When ordered Hf0.2Ti0.8N (I4/m) is calculated with DFT (r2SCAN), the D(E) averaged from about 0.2 eV below to about 0.2 eV above EF is 0.439 states/eV per atom. When HfSnS2Se2 (P3m1) ((0001) plane strained biaxially by +3%) is calculated with PBE+D3(BJ) (remark: without LO-TO splitting), the top zone-centre optical mode is 308 cm^-1. We ran DFT (r2SCAN) on Ga4Al2P5As (Cm) ((001) plane strained biaxially by -1%) and found that its hole eff. mass (directional harmonic avg.) is 0.337 m₀. We ran DFT (PBEsol) on a 2D form of ordered MoSe0.5S1.5 (+1.6% uniaxial strain along the shortest lattice vector, other dimensions fixed) and found that its calculated Eg is 1.63 eV. When ordered Cd0.5Zn0.5S0.5Se0.5 (P3m1) (under 6 GPa pressure) is calculated with Stillinger-Weber (force field), the wavenumber of the lowest-lying optical phonon at the Brillouin zone centre (negative if imaginary) is 95.62 cm^-1. We ran DFT (PBE) on WSiC2 (P3m1) ((0001) plane strained biaxially by +0.75%) and found that its wavenumber of the lowest-lying optical phonon at the Brillouin zone centre (negative if imaginary) is 155.3 cm^-1. We ran PET-MAD-S 1.6 (machine-learned potential) on PbZnTe2 (P-4m2) and found that its ΔEf is -0.37 eV per atom. We ran PBE+D3 on Si-II (+4.5% [110] uniaxial strain) and found that its wavenumber of the lowest-lying optical phonon at the Brillouin zone centre (negative if imaginary) is 113.0 cm^-1. When MnNbAs2 (P-3m1) is calculated with PET-OMat-S (machine-learned potential), the V/N is 17.0 Å³/atom. When B2 AlSb is calculated with DFT (PBEsol), the D(E) averaged from about 0.2 eV below to about 0.2 eV above EF is 0.519 states/eV per atom. When orthorhombic NiGe (Pnma) ((001) plane strained biaxially by +1%) is calculated with MACE-MPA-0 (machine-learned potential), the strain energy Es is 1.466 meV atom⁻¹ and the half-trace of the in-plane stress tensor (compression negative) is 1.688 GPa. When β-MnO2 (P42/mnm) ((100) plane strained biaxially by -0.5%) is calculated with DFT (PBE), the D(E) averaged from about 0.2 eV below to about 0.2 eV above EF is 0.189 states/eV per atom, the maximum local spin moment is 2.501 μB, the strain energy Es is 0.253 meV atom⁻¹ and the half-trace of the in-plane stress tensor (compression negative) is -0.816 GPa. In the lab, unstrained MnO2 (P42/mnm) shows an ordered moment of 2.34 μB (for Mn). When NaCuFeO2 (Pnma) is calculated with PBE+U, the a-axis lattice constant is 6.491 angstrom, the b-axis length is 3.158 angstrom and the c lattice constant is 12.26 angstrom. We ran GFN1-xTB (tight binding) on gamma-Si3N4 (+1.8% shear deformation between [001] and [110]) and found that its strain energy Es is 1.875 meV atom⁻¹ and its shearing stress (τ) is 3.703 GPa. We ran DFT (r2SCAN) on Al4SbAs3 (P-43m) and found that its wavenumber of the lowest-lying optical phonon at the Brillouin zone centre (negative if imaginary) is 91.06 cm^-1. When ordered GaP0.2As0.8 (I-4) ((001) plane strained biaxially by +0.75%) is calculated with GFN1-xTB (tight binding), the strain energy Es is 0.705 meV atom⁻¹ and the half-trace of the in-plane stress tensor (compression negative) is 0.641 GPa. When YAlTaNbO8 (P2) is calculated with DFT (PBE), the electron effective mass m* is 3.86 m₀. We ran r2SCAN+D3(BJ) on WMoS2Se2 (Pm) (+1.5% biaxial strain in the (001) plane) and found that its a-axis lattice constant is 5.692 angstrom, its b-axis length is 3.286 angstrom, its c lattice constant is 6.559 angstrom, its calculated density is 7.098 g/cm3, its mean NN distance is 2.455 angstrom and its minimum first-shell distance around W is 2.410 angstrom. When InGaS3 (R32) is calculated with MACE-MPA-0 (machine-learned potential), the c44 is 14.39 GPa, the Voigt-Reuss-Hill Poisson ratio ν_VRH is 0.378, the vL (polycrystal) is 4.899 km/s, the aggregate shear-wave velocity VS is 2.169 km/s and the Debye temperature ΘD from the average sound velocity is 265.5 K. When TaW2ReSe8 (P-6m2) is calculated with DFT-LDA (remark: doubtful: it includes the strain energy of another functional's geometry), the ΔEf is -0.53 eV per atom. We ran PBE+D3(BJ) on InGaSSe (P-6m2) (-2% biaxial strain in the (0001) plane) and found that its a-axis lattice constant is 3.729 angstrom, its c lattice constant is 16.21 angstrom, its calculated density is 5.028 g/cm3, its mean NN distance is 2.491 angstrom, its minimum first-shell distance around In is 2.599 angstrom and its distance from indium to the furthest atom in its first coordination sphere is 2.773 angstrom. When KMgBi (P4/nmm) is calculated with DFT (r2SCAN), the V/N is 33.6 Å³/atom. We ran rev-vdW-DF2 on Ru2PtNi (P2/m) (under 12 GPa pressure) and found that its D(E) averaged from about 0.2 eV below to about 0.2 eV above EF is 1.452 states/eV per atom and its mean carrier speed at the Fermi energy is 3.182 10⁵ m/s. When VHfCN (P4/mmm) (-1% biaxial strain in the (001) plane) is calculated with MACE-MPA-0 (machine-learned potential), the V/N is 10.6 Å³/atom.